[Boltzmann equation in the hybrid HSE06] Ca2Hf7O16 (R-3), temperature: 300: mean lattice thermal conductivity at 300 K by the Boltzmann equation in HSE06 = 4.42 W/(m K), lattice thermal conductivity in its worst direction at 300 K by the Boltzmann equation in HSE06 = 4.27 W/(m K), ratio of the best direction's lattice thermal conductivity to the worst's at 300 K by the Boltzmann equation in HSE06 = 1.05, mean width of the phonons, as a share of their frequency, at 300 K by the Boltzmann equation in HSE06 = 2.82 %, share of the lattice thermal conductivity that is tunnelling between modes at 300 K by the Boltzmann equation in HSE06 = 14.39 %
[Boltzmann equation in the hybrid HSE06] MgZn2Te3 (Cc), temperature: 300: mean lattice thermal conductivity at 300 K by the Boltzmann equation in HSE06 = 12.10 W/(m K), lattice thermal conductivity in its worst direction at 300 K by the Boltzmann equation in HSE06 = 11.70 W/(m K), ratio of the best direction's lattice thermal conductivity to the worst's at 300 K by the Boltzmann equation in HSE06 = 1.10, mean width of the phonons, as a share of their frequency, at 300 K by the Boltzmann equation in HSE06 = 0.99 %
[Boltzmann equation in the hybrid HSE06+D3] HgGa2Se3 (C2/m), temperature: 300, grain: 20: mean lattice thermal conductivity at 300 K by the Boltzmann equation in HSE06 = 2.35 W/(m K), lattice thermal conductivity in its worst direction at 300 K by the Boltzmann equation in HSE06 = 0.88 W/(m K), ratio of the best direction's lattice thermal conductivity to the worst's at 300 K by the Boltzmann equation in HSE06 = 5.26, mean width of the phonons, as a share of their frequency, at 300 K by the Boltzmann equation in HSE06 = 1.70 %, share of the lattice thermal conductivity that is tunnelling between modes at 300 K by the Boltzmann equation in HSE06 = 3.00 %, mean lattice thermal conductivity in HSE06 at 300 K in grains of 20 nm = 0.990 W/(m K)
[Boltzmann equation in the hybrid HSE06] ordered Mg0.75Zn0.25S (I-42m), temperature: 300: mean lattice thermal conductivity at 300 K by the Boltzmann equation in HSE06 = 16.25 W/(m K), lattice thermal conductivity in its worst direction at 300 K by the Boltzmann equation in HSE06 = 15.41 W/(m K), ratio of the best direction's lattice thermal conductivity to the worst's at 300 K by the Boltzmann equation in HSE06 = 1.08, mean width of the phonons, as a share of their frequency, at 300 K by the Boltzmann equation in HSE06 = 0.76 %, share of the lattice thermal conductivity that is tunnelling between modes at 300 K by the Boltzmann equation in HSE06 = 1.31 %
[Boltzmann equation in the hybrid HSE06] AgCuHgSnTe4 (I-4), temperature: 300: mean lattice thermal conductivity at 300 K by the Boltzmann equation in HSE06 = 1.73 W/(m K), lattice thermal conductivity in its worst direction at 300 K by the Boltzmann equation in HSE06 = 1.60 W/(m K), ratio of the best direction's lattice thermal conductivity to the worst's at 300 K by the Boltzmann equation in HSE06 = 1.12, mean width of the phonons, as a share of their frequency, at 300 K by the Boltzmann equation in HSE06 = 4.30 %, share of the lattice thermal conductivity that is tunnelling between modes at 300 K by the Boltzmann equation in HSE06 = 4.00 %
[Boltzmann equation in the hybrid HSE06] MgB4 (Pnma), temperature: 300: mean lattice thermal conductivity at 300 K by the Boltzmann equation in HSE06 = 14.97 W/(m K), lattice thermal conductivity in its worst direction at 300 K by the Boltzmann equation in HSE06 = 13.16 W/(m K), ratio of the best direction's lattice thermal conductivity to the worst's at 300 K by the Boltzmann equation in HSE06 = 1.35, mean width of the phonons, as a share of their frequency, at 300 K by the Boltzmann equation in HSE06 = 1.07 %, share of the lattice thermal conductivity that is tunnelling between modes at 300 K by the Boltzmann equation in HSE06 = 3.62 %
[Boltzmann equation in the hybrid HSE06+D3] ZrGeTe4 (Cmc21), temperature: 300 (remark: relaxed again to a volume 10% smaller than its try's): mean lattice thermal conductivity at 300 K by the Boltzmann equation in HSE06 = 3.99 W/(m K), lattice thermal conductivity in its worst direction at 300 K by the Boltzmann equation in HSE06 = 1.772 W/(m K), ratio of the best direction's lattice thermal conductivity to the worst's at 300 K by the Boltzmann equation in HSE06 = 3.96, mean width of the phonons, as a share of their frequency, at 300 K by the Boltzmann equation in HSE06 = 1.11 %, share of the lattice thermal conductivity that is tunnelling between modes at 300 K by the Boltzmann equation in HSE06 = 1.72 %
[Boltzmann equation in the hybrid HSE06] Ga2GeO5 (I41/amd), temperature: 300: mean lattice thermal conductivity at 300 K by the Boltzmann equation in HSE06 = 4.00 W/(m K), lattice thermal conductivity in its worst direction at 300 K by the Boltzmann equation in HSE06 = 2.09 W/(m K), ratio of the best direction's lattice thermal conductivity to the worst's at 300 K by the Boltzmann equation in HSE06 = 2.37, mean width of the phonons, as a share of their frequency, at 300 K by the Boltzmann equation in HSE06 = 5.05 %, share of the lattice thermal conductivity that is tunnelling between modes at 300 K by the Boltzmann equation in HSE06 = 18.18 %
[Boltzmann equation in the hybrid HSE06] HgZn2S3 (Cc), temperature: 300: mean lattice thermal conductivity at 300 K by the Boltzmann equation in HSE06 = 3.16 W/(m K), lattice thermal conductivity in its worst direction at 300 K by the Boltzmann equation in HSE06 = 2.81 W/(m K), ratio of the best direction's lattice thermal conductivity to the worst's at 300 K by the Boltzmann equation in HSE06 = 1.24, mean width of the phonons, as a share of their frequency, at 300 K by the Boltzmann equation in HSE06 = 1.94 %, share of the lattice thermal conductivity that is tunnelling between modes at 300 K by the Boltzmann equation in HSE06 = 4.11 %
[Boltzmann equation in the hybrid HSE06] Bi2Al4O9 (Pbam), temperature: 300: mean lattice thermal conductivity at 300 K by the Boltzmann equation in HSE06 = 8.83 W/(m K), lattice thermal conductivity in its worst direction at 300 K by the Boltzmann equation in HSE06 = 7.92 W/(m K), ratio of the best direction's lattice thermal conductivity to the worst's at 300 K by the Boltzmann equation in HSE06 = 1.20, mean width of the phonons, as a share of their frequency, at 300 K by the Boltzmann equation in HSE06 = 1.22 %, share of the lattice thermal conductivity that is tunnelling between modes at 300 K by the Boltzmann equation in HSE06 = 5.57 %
[Boltzmann equation in the hybrid HSE06] MgGa2SnN4 (Pmn21), temperature: 300, grain: 20: mean lattice thermal conductivity at 300 K by the Boltzmann equation in HSE06 = 62.21 W/(m K), lattice thermal conductivity in its worst direction at 300 K by the Boltzmann equation in HSE06 = 59.73 W/(m K), ratio of the best direction's lattice thermal conductivity to the worst's at 300 K by the Boltzmann equation in HSE06 = 1.12, mean width of the phonons, as a share of their frequency, at 300 K by the Boltzmann equation in HSE06 = 0.42 %, share of the lattice thermal conductivity that is tunnelling between modes at 300 K by the Boltzmann equation in HSE06 = 0.21 %, mean lattice thermal conductivity in HSE06 at 300 K in grains of 20 nm = 6.64 W/(m K)
[Boltzmann equation in the hybrid HSE06] SrAl4O7 (C2/c), temperature: 300: mean lattice thermal conductivity at 300 K by the Boltzmann equation in HSE06 = 8.20 W/(m K), lattice thermal conductivity in its worst direction at 300 K by the Boltzmann equation in HSE06 = 6.92 W/(m K), ratio of the best direction's lattice thermal conductivity to the worst's at 300 K by the Boltzmann equation in HSE06 = 1.52, mean width of the phonons, as a share of their frequency, at 300 K by the Boltzmann equation in HSE06 = 1.15 %, share of the lattice thermal conductivity that is tunnelling between modes at 300 K by the Boltzmann equation in HSE06 = 6.99 %
[Boltzmann equation in the hybrid HSE06] KSnAs (P63mc), temperature: 300: mean lattice thermal conductivity at 300 K by the Boltzmann equation in HSE06 = 3.10 W/(m K), lattice thermal conductivity in its worst direction at 300 K by the Boltzmann equation in HSE06 = 1.62 W/(m K), ratio of the best direction's lattice thermal conductivity to the worst's at 300 K by the Boltzmann equation in HSE06 = 2.37, mean width of the phonons, as a share of their frequency, at 300 K by the Boltzmann equation in HSE06 = 1.62 %, share of the lattice thermal conductivity that is tunnelling between modes at 300 K by the Boltzmann equation in HSE06 = 2.07 %
[Boltzmann equation in the hybrid HSE06] GaNbO4 (C2/m), temperature: 300: mean lattice thermal conductivity at 300 K by the Boltzmann equation in HSE06 = 8.97 W/(m K), lattice thermal conductivity in its worst direction at 300 K by the Boltzmann equation in HSE06 = 7.54 W/(m K), ratio of the best direction's lattice thermal conductivity to the worst's at 300 K by the Boltzmann equation in HSE06 = 1.41, mean width of the phonons, as a share of their frequency, at 300 K by the Boltzmann equation in HSE06 = 2.47 %, share of the lattice thermal conductivity that is tunnelling between modes at 300 K by the Boltzmann equation in HSE06 = 6.02 %
[Boltzmann equation in the hybrid HSE06] CsAcNb2O7 (P4/mmm), temperature: 300: mean lattice thermal conductivity at 300 K by the Boltzmann equation in HSE06 = 2.86 W/(m K), lattice thermal conductivity in its worst direction at 300 K by the Boltzmann equation in HSE06 = 0.83 W/(m K), ratio of the best direction's lattice thermal conductivity to the worst's at 300 K by the Boltzmann equation in HSE06 = 4.67, mean width of the phonons, as a share of their frequency, at 300 K by the Boltzmann equation in HSE06 = 4.55 %, share of the lattice thermal conductivity that is tunnelling between modes at 300 K by the Boltzmann equation in HSE06 = 13.48 %
[Boltzmann equation in the hybrid HSE06] tetragonal perovskite PbVO3, temperature: 300 (remark: without scattering by spins): mean lattice thermal conductivity at 300 K by the Boltzmann equation in HSE06 = 10.93 W/(m K), lattice thermal conductivity in its worst direction at 300 K by the Boltzmann equation in HSE06 = 6.79 W/(m K), ratio of the best direction's lattice thermal conductivity to the worst's at 300 K by the Boltzmann equation in HSE06 = 1.91
[Boltzmann equation in the hybrid HSE06] Mn2Ge3O8 (C2/m), temperature: 300 (remark: without scattering by spins): mean lattice thermal conductivity at 300 K by the Boltzmann equation in HSE06 = 10.75 W/(m K), lattice thermal conductivity in its worst direction at 300 K by the Boltzmann equation in HSE06 = 8.04 W/(m K), ratio of the best direction's lattice thermal conductivity to the worst's at 300 K by the Boltzmann equation in HSE06 = 1.68
[Boltzmann equation in the hybrid HSE06] Mg2ZnSeS2 (Cmc21), temperature: 300: mean lattice thermal conductivity at 300 K by the Boltzmann equation in HSE06 = 11.40 W/(m K), lattice thermal conductivity in its worst direction at 300 K by the Boltzmann equation in HSE06 = 10.48 W/(m K), ratio of the best direction's lattice thermal conductivity to the worst's at 300 K by the Boltzmann equation in HSE06 = 1.24, mean width of the phonons, as a share of their frequency, at 300 K by the Boltzmann equation in HSE06 = 0.98 %, share of the lattice thermal conductivity that is tunnelling between modes at 300 K by the Boltzmann equation in HSE06 = 1.37 %
[Boltzmann equation in the hybrid HSE06] calcite-type AlBO3, temperature: 300: mean lattice thermal conductivity at 300 K by the Boltzmann equation in HSE06 = 42.19 W/(m K), lattice thermal conductivity in its worst direction at 300 K by the Boltzmann equation in HSE06 = 40.64 W/(m K), ratio of the best direction's lattice thermal conductivity to the worst's at 300 K by the Boltzmann equation in HSE06 = 1.06, mean width of the phonons, as a share of their frequency, at 300 K by the Boltzmann equation in HSE06 = 0.56 %, share of the lattice thermal conductivity that is tunnelling between modes at 300 K by the Boltzmann equation in HSE06 = 1.09 %
[Boltzmann equation in the hybrid HSE06] ZrSnO4 (Cmmm), temperature: 300: mean lattice thermal conductivity at 300 K by the Boltzmann equation in HSE06 = 30.41 W/(m K), lattice thermal conductivity in its worst direction at 300 K by the Boltzmann equation in HSE06 = 24.82 W/(m K), ratio of the best direction's lattice thermal conductivity to the worst's at 300 K by the Boltzmann equation in HSE06 = 1.62, mean width of the phonons, as a share of their frequency, at 300 K by the Boltzmann equation in HSE06 = 1.26 %, share of the lattice thermal conductivity that is tunnelling between modes at 300 K by the Boltzmann equation in HSE06 = 0.99 %
[Boltzmann equation in the hybrid HSE06] Zn3BeS4 (I-42m), temperature: 300: mean lattice thermal conductivity at 300 K by the Boltzmann equation in HSE06 = 18.70 W/(m K), lattice thermal conductivity in HSE06 at 300 K in the worst direction = 18.2 W/(m K), ratio of the best direction's lattice thermal conductivity to the worst's at 300 K by the Boltzmann equation in HSE06 = 1.08, mean width of the phonons, as a share of their frequency, at 300 K by the Boltzmann equation in HSE06 = 0.74 %, share of the lattice thermal conductivity that is tunnelling between modes at 300 K by the Boltzmann equation in HSE06 = 0.54 %
[Boltzmann equation in the hybrid HSE06] Sr2Sn3O8 (C2/m), temperature: 300: mean lattice thermal conductivity at 300 K by the Boltzmann equation in HSE06 = 9.14 W/(m K), lattice thermal conductivity in HSE06 at 300 K in the worst direction = 6.57 W/(m K), ratio of the best direction's lattice thermal conductivity to the worst's at 300 K by the Boltzmann equation in HSE06 = 1.70, mean width of the phonons, as a share of their frequency, at 300 K by the Boltzmann equation in HSE06 = 1.49 %, share of the lattice thermal conductivity that is tunnelling between modes at 300 K by the Boltzmann equation in HSE06 = 2.63 %
[Boltzmann equation in the hybrid HSE06] Ca2V3O8 (C2/m), temperature: 300 (remark: without scattering by spins, k-mesh untested): mean lattice thermal conductivity at 300 K by the Boltzmann equation in HSE06 = 5.13 W/(m K), lattice thermal conductivity in its worst direction at 300 K by the Boltzmann equation in HSE06 = 4.73 W/(m K), ratio of the best direction's lattice thermal conductivity to the worst's at 300 K by the Boltzmann equation in HSE06 = 1.21
[Boltzmann equation in the hybrid HSE06] AgCdGaTe3 (Cm), temperature: 300: mean lattice thermal conductivity at 300 K by the Boltzmann equation in HSE06 = 2.25 W/(m K), lattice thermal conductivity in its worst direction at 300 K by the Boltzmann equation in HSE06 = 2.10 W/(m K), ratio of the best direction's lattice thermal conductivity to the worst's at 300 K by the Boltzmann equation in HSE06 = 1.15, mean width of the phonons, as a share of their frequency, at 300 K by the Boltzmann equation in HSE06 = 2.91 %, share of the lattice thermal conductivity that is tunnelling between modes at 300 K by the Boltzmann equation in HSE06 = 2.79 %
[Boltzmann equation in the hybrid HSE06] ordered Sc2Te2.5S0.5 (C2/m), temperature: 300 (remark: without scattering by electrons; metallic, and in good metals electrons carry most of the heat; the lattice part leaves out scattering by electrons, so may be too high): mean lattice thermal conductivity at 300 K by the Boltzmann equation in HSE06 = 1.46 W/(m K), lattice thermal conductivity in its worst direction at 300 K by the Boltzmann equation in HSE06 = 1.00 W/(m K), ratio of the best direction's lattice thermal conductivity to the worst's at 300 K by the Boltzmann equation in HSE06 = 2.06
[Boltzmann equation in the hybrid HSE06] TiSiO4 (I41/amd), temperature: 300: mean lattice thermal conductivity at 300 K by the Boltzmann equation in HSE06 = 7.90 W/(m K), lattice thermal conductivity in its worst direction at 300 K by the Boltzmann equation in HSE06 = 6.95 W/(m K), ratio of the best direction's lattice thermal conductivity to the worst's at 300 K by the Boltzmann equation in HSE06 = 1.20, mean width of the phonons, as a share of their frequency, at 300 K by the Boltzmann equation in HSE06 = 2.36 %, share of the lattice thermal conductivity that is tunnelling between modes at 300 K by the Boltzmann equation in HSE06 = 10.37 %
[Boltzmann equation in the hybrid HSE06] Ga2Te3 (Cc), temperature: 300: mean lattice thermal conductivity at 300 K by the Boltzmann equation in HSE06 = 2.97 W/(m K), lattice thermal conductivity in its worst direction at 300 K by the Boltzmann equation in HSE06 = 2.45 W/(m K), ratio of the best direction's lattice thermal conductivity to the worst's at 300 K by the Boltzmann equation in HSE06 = 1.45, mean width of the phonons, as a share of their frequency, at 300 K by the Boltzmann equation in HSE06 = 1.19 %, share of the lattice thermal conductivity that is tunnelling between modes at 300 K by the Boltzmann equation in HSE06 = 1.97 % [experimental value: Ga2Te3 (zinc-blende, F-43m): thermal conductivity 0.5 W/(m K) (polycrystal, approximate, nearly temperature independent, fully dense, with vacancy planes)]
[Boltzmann equation in the hybrid HSE06+D3] Bi2GeTe4 (R-3m), temperature: 300: mean lattice thermal conductivity at 300 K by the Boltzmann equation in HSE06 = 1.23 W/(m K), lattice thermal conductivity in its worst direction at 300 K by the Boltzmann equation in HSE06 = 0.88 W/(m K), ratio of the best direction's lattice thermal conductivity to the worst's at 300 K by the Boltzmann equation in HSE06 = 1.60, mean width of the phonons, as a share of their frequency, at 300 K by the Boltzmann equation in HSE06 = 3.40 %, share of the lattice thermal conductivity that is tunnelling between modes at 300 K by the Boltzmann equation in HSE06 = 16.00 % [experimental value: thermal conductivity 0.45 W/(m K) (295 K, less the electrons' part, lattice part quoted from Chen et al.)]
[Boltzmann equation in the hybrid HSE06] La6WO12 (R-3), temperature: 300: mean lattice thermal conductivity at 300 K by the Boltzmann equation in HSE06 = 3.15 W/(m K), lattice thermal conductivity in its worst direction at 300 K by the Boltzmann equation in HSE06 = 2.84 W/(m K), ratio of the best direction's lattice thermal conductivity to the worst's at 300 K by the Boltzmann equation in HSE06 = 1.32, mean width of the phonons, as a share of their frequency, at 300 K by the Boltzmann equation in HSE06 = 3.00 %, share of the lattice thermal conductivity that is tunnelling between modes at 300 K by the Boltzmann equation in HSE06 = 13.93 %
[Boltzmann equation in the hybrid HSE06+D3] CrSiSe3 (R-3), temperature: 300 (remark: without scattering by spins): mean lattice thermal conductivity at 300 K by the Boltzmann equation in HSE06 = 16.66 W/(m K), lattice thermal conductivity in its worst direction at 300 K by the Boltzmann equation in HSE06 = 3.26 W/(m K), ratio of the best direction's lattice thermal conductivity to the worst's at 300 K by the Boltzmann equation in HSE06 = 7.17
[Boltzmann equation in the hybrid HSE06] K2LiAlAs2 (Ibam), temperature: 300: mean lattice thermal conductivity at 300 K by the Boltzmann equation in HSE06 = 2.95 W/(m K), lattice thermal conductivity in its worst direction at 300 K by the Boltzmann equation in HSE06 = 1.36 W/(m K), ratio of the best direction's lattice thermal conductivity to the worst's at 300 K by the Boltzmann equation in HSE06 = 3.16, mean width of the phonons, as a share of their frequency, at 300 K by the Boltzmann equation in HSE06 = 1.50 %, share of the lattice thermal conductivity that is tunnelling between modes at 300 K by the Boltzmann equation in HSE06 = 5.00 %
[Boltzmann equation in the hybrid HSE06] TlLaSe2 (R-3m), temperature: 300: mean lattice thermal conductivity at 300 K by the Boltzmann equation in HSE06 = 0.985 W/(m K), lattice thermal conductivity in its worst direction at 300 K by the Boltzmann equation in HSE06 = 0.65 W/(m K), ratio of the best direction's lattice thermal conductivity to the worst's at 300 K by the Boltzmann equation in HSE06 = 1.77, mean width of the phonons, as a share of their frequency, at 300 K by the Boltzmann equation in HSE06 = 4.81 %, share of the lattice thermal conductivity that is tunnelling between modes at 300 K by the Boltzmann equation in HSE06 = 7.37 %